Simulation summary

crystal	symmetry	theory	calculated energy band gap [eV]	experiment
rhombohedral WSSe	R3m, no. 160	SCAN	0.97	WSSe (R3m): optical gap = 1.77 eV (film, 1 layer, 295 K, micro-photoluminescence peak)
CoAs	Pnma	DFT (r2SCAN)	0.00	band gap = 0 eV (a metal, no gap)